Experiment gives ZnP2 (P43212) a refractive index of 3.28 (single crystal, at 632.8 nm, in the basal plane, 293 K). At the DFT-PBEsol level, α-ZnP2 [P43212] shows a lowest optical phonon at the zone centre (negative if imaginary) of 57.55 cm⁻¹, a mean electronic relative permittivity of 10.31 and a long-wavelength refractive index (mean over directions) of 3.211.

According to DFT-r2SCAN, Ag2CdSiSe3Te [Cm] (biaxial ε∥ = -3%, (100) plane) has a volume of 26.2 Å³ per atom.